Simulation summary

With WC, we obtain for monoclinic Li$_2$CaAsP (Cm, No. 8) a calculated E$_{gap}$ of 0.00 eV.

Calculations on Li4H16Sb3PC4O12 (P1) (on the lattice of Li4H16As3PC4O12) with HISS yield a calculated E$_{gap}$ of 6.16 eV.

With rev-vdW-DF2, we obtain for triclinic C$_{18}$H$_{16}$Cl$_2$N$_4$O$_2$S$_2$ (P$\bar{1}$, No. 2) a calculated E$_{gap}$ of 2.36 eV.

With PBEsol+DMFT, we obtain for RhNi4 (I4/mmm) (-2% biaxial strain in the (001) plane) a calculated E$_{gap}$ of 0.00 eV.

With HSE03, we obtain for tetragonal Cs$_2$AgPbBr$_5$Cl (I4mm, No. 107) a calculated E$_{gap}$ of 0.00 eV.

Calculations on KCdCrBr6 (P312) (+0.5% biaxial strain in the (0001) plane) with PBEsol yield a calculated E$_{gap}$ of 1.60 eV.

Calculations on monoclinic CoNiAlSi$_2$ (P2/c, No. 13) with HSE06 yield a calculated E$_{gap}$ of 0.00 eV.

Calculations on hexagonal ScLiO$_2$ (P6$_3$/mmc, No. 194) with PBEsol yield a calculated E$_{gap}$ of 3.79 eV.

Calculations on orthorhombic V$_3$InN (Cmcm, No. 63) with PBEsol+DMFT yield a calculated E$_{gap}$ of 0.00 eV.

Calculations on C16H6Cl2N4 (P21/c) (at 3 GPa) with DSH yield a calculated E$_{gap}$ of 2.76 eV.

With PBEsol, we obtain for Bi2YInO6 (Pc) a calculated E$_{gap}$ of 2.95 eV.

Calculations on rhombohedral Ir$_2$CuAl$_4$ (R$\bar{3}$m, No. 166) (biaxially strained by +0.5% in the (0001) plane) with r2SCAN yield a calculated E$_{gap}$ of 0.00 eV.

With PBEsol+DMFT, we obtain for orthorhombic nickel antimonate (Cmmm, No. 65) a calculated E$_{gap}$ of 1.26 eV. Experiment gives NiSb2O6 (tetragonal trirutile, P42/mnm) a band gap of 3.2 eV (powder, nanostructure, UV-vis absorption).

With N12, we obtain for Ru9Co (P-6m2) a calculated E$_{gap}$ of 0.00 eV.

Calculations on SrAl2As2 (R-3m) with HSE06 yield a calculated E$_{gap}$ of 0.63 eV.

Calculations on hexagonal palladium monotelluride (P6$_3$mc, No. 186) with optB88-vdW yield a calculated E$_{gap}$ of 0.00 eV. In experiments on PdTe (NiAs type, P63/mmc), the band gap is 0 eV (a metal, no gap).

Calculations on rhombohedral Mg$_3$IrO$_6$ (R$\bar{3}$, No. 148) (biaxially strained by -2% in the (0001) plane) with PBEsol yield a calculated E$_{gap}$ of 0.00 eV.

With r2SCAN, we obtain for Cd4ZnS4Te (Imm2) a calculated E$_{gap}$ of 0.85 eV.

Calculations on trigonal InAl$_5$B$_2$N$_8$ (P3m1, No. 156) with r2SCANh yield a calculated E$_{gap}$ of 2.10 eV.

With GW (G₀W₀@PBE), we obtain for hexagonal YAuO$_2$ (P6$_3$/mmc, No. 194) a calculated E$_{gap}$ of 3.70 eV.

Calculations on a free-standing 2D crystal of InGa$_2$TeSe$_2$ (+2% in-plane uniaxial strain perpendicular to the shortest lattice vector) with r2SCAN yield a calculated E$_{gap}$ of 1.51 eV.

Calculations on trigonal CdZnS$_2$ (P3m1, No. 156) with SCAN yield a calculated E$_{gap}$ of 1.83 eV.

With PBEsol, we obtain for MgCdSe2 (C2/m) (on the lattice of MgPbSe2) (remark: doubtful: the gap is so narrow that the bands may be crossed or inverted) a calculated E$_{gap}$ of 0.11 eV.

Calculations on tetragonal Ba$_2$TlSbO$_6$ (P4/mmm, No. 123) with r2SCAN yield a calculated E$_{gap}$ of 0.00 eV.